O6 Te1 W1 [#123], at 3 GPa | PBE | cell volume per atom: 14.1 Å^3/atom
Co2 O6 Sr1 Zr1 [#123], at 9 GPa | PBEsol | length of lattice vector a: 3.604 angstrom | c-axis length: 7.427 angstrom | density ρ: 6.761 g/cm3 | average nearest-neighbor distance ⟨d$_{NN}$⟩: 1.962 angstrom | shortest O–X distance (X in the first shell): 1.833 angstrom | maximum first-shell O–neighbour separation r$_{max}$: 1.862 angstrom
lithium zinc antimonide (LiZnSb) [#186], +1.2% uniaxial strain along [010] | LDA | cell volume per atom: 19.0 Å^3/atom
Ba1 Hf2 O6 Pb1 [#25], +2.4% uniaxial strain along [001] | PBEsol (remark: doubtful) | hole effective mass (harmonic mean over directions): 1.548 m₀
C4 Mo3 Si2 Ti3 [#156], on the lattice of Ti3Ta3C4Si2 | AM05 | average DOS within approximately ±0.4 eV of the Fermi level: 0.520 states/eV per atom
YNi5 [P6/mmm] | MACE-MPA-0 (machine-learned potential) | cell volume per atom: 13.7 Å^3/atom [measured: volume 13.65 Å³/atom (diffraction)]
N2 Zr3 [#167] | PBEsol | average DOS within approximately ±0.2 eV of the Fermi level: 0.409 states/eV per atom
Au1 Ni1 Sn8 [#21], +3% biaxial strain in the (001) plane, other dimensions held | MACE-MPA-0 (machine-learned potential) | strain energy: 15.28 meV per atom | mean in-plane stress σ$_∥$ (positive = tensile): 3.028 GPa
Au2CuInSb [P3m1] | PET-OMAD-S (machine-learned potential) | cell volume per atom: 19.7 Å^3/atom
cubic strontium zirconate [#221] | PW91 | calculated band gap E$_g$: 3.21 eV
spinel CdY2Se4 [Fd-3m] | r²SCAN | bulk modulus K: 58 GPa
C1 Ir1 S4 [#14], +0.75% uniaxial strain along [100] | PET-MAD-S 1.6 (machine-learned potential) | cell volume per atom: 18.2 Å^3/atom
Ba1 Hf1 O9 Si3 [#188], +0.8% biaxial strain in the (0001) plane | PBEsol | hole effective mass (harmonic mean over directions): 2.834 m₀ | strain energy: 0.784 meV per atom | mean in-plane stress σ$_∥$ (positive = tensile): 1.343 GPa
bismuth niobate (BiNbO$_4$) [#119] | SevenNet-l3i5 (machine-learned potential) | cell volume per atom: 16.3 Å^3/atom [measured: BiNbO4 (P-1): volume 13.55 Å³/atom (diffraction)]
Cu1 O2 Sn1 [#99] | SCAN | calculated band gap E$_g$: 0.00 eV
F6 Nb1 Zr1 [#225] | r²SCAN | average DOS within approximately ±0.2 eV of the Fermi level: 1.095 states/eV per atom
zirconium silicate (ZrSiO$_4$) [#115] | rigid-ion Morse (force field) | cell volume per atom: 10.8 Å^3/atom [measured: ZrSiO4 (I41/amd): volume 10.88 Å³/atom (diffraction)]
strontium hafnium sulfide (SrHfS$_3$) [#156] | PBEsol | frequency of the lowest Γ-point optical mode (negative values denote imaginary frequencies): 85.49 cm⁻¹
Co1 In1 Ni1 Zr2 [#65], +1.5% biaxial strain in the (001) plane | PBE | calculated band gap E$_g$: 0.00 eV
cubic cesium lead chloride | PBE | cell volume per atom: 38.3 Å^3/atom [measured: volume 35.22 Å³/atom (diffraction)]
Ag2 Nb1 O6 Ta1 [#148] | PBEsol | density ρ: 8.137 g/cm3 | average nearest-neighbor distance ⟨d$_{NN}$⟩: 2.064 angstrom | length of lattice vector a: 5.473 angstrom | c-axis length: 13.82 angstrom | average nearest-neighbor distance at the 3-coordinate Ag site: 2.358 angstrom
Ba2 O6 Pb1 Zr1 [#225], -1.5% biaxial strain in the (111) plane | PBEsol | strain energy: 5.866 meV per atom | mean in-plane stress σ$_∥$ (positive = tensile): -3.968 GPa
Ga2 In1 N3 [#186], -1.5% biaxial strain in the (0001) plane, other dimensions held | GFN1-xTB (tight binding) | strain energy: 4.367 meV per atom | mean in-plane stress σ$_∥$ (positive = tensile): -3.381 GPa
Mn2 P2 S3 Se3 [#146], +1% biaxial strain in the (0001) plane | r2SCAN+rVV10 | length of lattice vector a: 6.260 angstrom | c-axis length: 19.59 angstrom | density ρ: 3.783 g/cm3 | average nearest-neighbor distance ⟨d$_{NN}$⟩: 2.216 angstrom | shortest Mn–X distance (X in the first shell): 2.623 angstrom | maximum first-shell Mn–neighbour separation r$_{max}$: 2.726 angstrom
germanium nitride (Ge$_3$N$_4$) [#220] | PBEsol+D3(BJ) (remark: doubtful: it includes the strain energy of another functional's geometry) | relative energy E$_{rel}$ (reference: P63/m structure): 28.55 meV per atom
H6 Li1 Pb1 Ti1 [#129] | AM05 (remark: doubtful: it includes the strain energy of another functional's geometry) | E$_f$: 0.13 eV/atom
Hf1 N3 Ti1 V1 [#156] | PET-MAD-S 1.6 (machine-learned potential) | E$_f$: -1.70 eV/atom
Sc2GaAl3N6 [P3m1] | PW91 | average electron effective mass: 0.50 m₀
WMoS2Se2 [P3m1], +4.5% biaxial strain in the (0001) plane, other dimensions held | PBE+D3(BJ) | frequency of the lowest Γ-point optical mode (negative values denote imaginary frequencies): 24.68 cm⁻¹
Co2 Fe3 O5 [#166], -1% uniaxial strain along [0001] | PBEsol (remark: doubtful) | average DOS within approximately ±0.2 eV of the Fermi level: 0.834 states/eV per atom | spin polarisation in the vicinity of the Fermi level: -84.66 %
Cs1 S2 [#139] | PBEsol | average DOS within approximately ±0.2 eV of the Fermi level: 1.294 states/eV per atom | mean magnitude of the group velocity on the Fermi surface: 2.243 10⁵ m/s
Al3 C2 Co4 [#123] | PBE | E$_f$: -0.01 eV/atom